Calculated properties

- copper(II) sulphide (P4_2/mmc): r2SCAN computed Eg 0.00 eV
- PbF4 (I41/amd): r2SCAN0 computed Eg 4.65 eV
- Sr2AgAl (Fm-3m), on the lattice of Sr2AgZn: HSEsol computed Eg 0.00 eV
- Pt2CuAl3 (P-3m1): TM computed Eg 0.00 eV
- Si3GeO8 (P2): LDA computed Eg 4.23 eV
- Ge3Si2C (P3m1), +0.5% biaxial strain in the (10-10) plane: LDA computed Eg 0.00 eV
- Cs5AgCl4 (I4/mmm), lattice parameters set to Cs5AgBr4 values: r2SCAN computed Eg 1.83 eV
- HgZn7S4Se4 (P3m1): MN12-SX computed Eg 1.19 eV
- BaSrMgAs2 (Cmc2_1): DD-PBE0 computed Eg 1.60 eV
- TiNb2 (Cmcm): HSE06 computed Eg 0.00 eV
- Y2ZnIn (Fm-3m), (110) plane strained biaxially by +1.5%: vdW-DF-cx computed Eg 0.00 eV
- zirconium(IV) silicate (I4_1/amd): PBEsol computed Eg 4.70 eV; vs measured: band gap = 7.1 eV (estimate from synchrotron-excited luminescence spectra)
- Al3NP2 (P3m1): optB88-vdW computed Eg 0.17 eV
- NbWS4 (Amm2): GFN1-xTB (tight binding) (remark: doubtful: it relaxed to a cell whose proportions differ from the given one's by over 8%) computed Eg 0.00 eV
- ferroelectric LiNbO3 (R3c), +1% biaxial strain in the (11-20) plane, other dimensions held: TPSS computed Eg 3.75 eV; vs measured: unstrained LiNbO3 (R3c): band gap = 4.19 eV (ultraviolet reflectivity)
- SnWO5 (Cm): DD-r2SCANH computed Eg 2.67 eV
- ZnCd3SeTe3 (Pmm2): MS-PBEl computed Eg 0.80 eV
- cadmium metaarsenate (P-31m), lattice parameters set to MgAs2O6 values: MS2 computed Eg 3.09 eV
- LN-type zinc metatitanate, [0001] axis strained by -4.5%, remaining dimensions unchanged: HSE06 computed Eg 4.61 eV; vs measured: unstrained ZnTiO3 (R-3): band gap = 3.1 eV
- wurtzite ZnTe (P63mc), +0.75% uniaxial strain along [11-20]: r2SCAN0 computed Eg 3.20 eV; vs measured: ZnTe (P63mc): band gap = 2.3 eV (nanostructure, micro-photoluminescence of single nanowires at room temperature)
- Ta2Mo2Se5Te3 (P3m1): LDA computed Eg 0.00 eV
- CoPtBr6 (R-3): HSE06 computed Eg 1.91 eV
- CrNiIrPt (Pmmm): HSE06 computed Eg 0.00 eV
- InGaN2 (P3m1), at 3 GPa: TASK computed Eg 1.27 eV; vs measured: In0.5Ga0.5N (alloy, wurtzite, P63mc): band gap = 1.75 eV (film, 295 K, optical absorption)